compound & space group & system & experiment & method & remark & volume [Å³/atom] \\
\hline
AlAgSiTe4 & #82 & - & - & DFT-LDA & - & 28 \\
RhRuP & #216 & - & - & r²SCAN+SOC & - & 14 \\
Hg3MgS2Te2 & #160 & (0001)-plane biaxial strain: +1% & - & PBEsol+D3(BJ) & - & 29 \\
ZnRh2Nb & #225 & - & - & HSE06 hybrid DFT & - & 15 \\
SnAl2GaCo4 & #47 & - & - & r2SCAN meta-GGA & - & 12 \\
Zn2SiO4 & I-42m & - & Zn2SiO4 (R-3): volume = 12.52 Å³/atom (diffraction) & r2SCAN meta-GGA & - & 12 \\
CaS3 & #41 & - & - & MACE-MPA-0 (machine-learned potential) & doubtful: it relaxed to a cell whose proportions differ from the given one's by over 8% & 23 \\
CdBeSeTe & #25 & +1.5% axial strain in the [001] direction & - & rMS-RPBEl & - & 26 \\
Al4Sb3As & #166 & at 1.5 gigapascals & - & AM05 & - & 21 \\
CaRb2Cl2I2 & #139 & at 6 gigapascals & - & MACE-MPA-0 (machine-learned potential) & - & 32 \\
CsCl-type AlIr & - & -2.25% axial strain in the [001] direction & - & revTPSS & - & 13 \\
ZnCoRuHf & #216 & - & - & DFT (PBEsol) & - & 14 \\
HfS2 & #227 & - & - & r2SCAN meta-GGA & - & 23 \\
PtAg3 & Pm-3m & - & - & HSE12 & - & 17 \\
BiIn4CaSb & #8 & - & - & HSE06 hybrid DFT & doubtful: it relaxed to a cell whose proportions differ from the given one's by over 8% & 28 \\
TiHf4Sc & #38 & (100)-plane biaxial strain: -1.2% & - & r2SCAN meta-GGA & - & 21 \\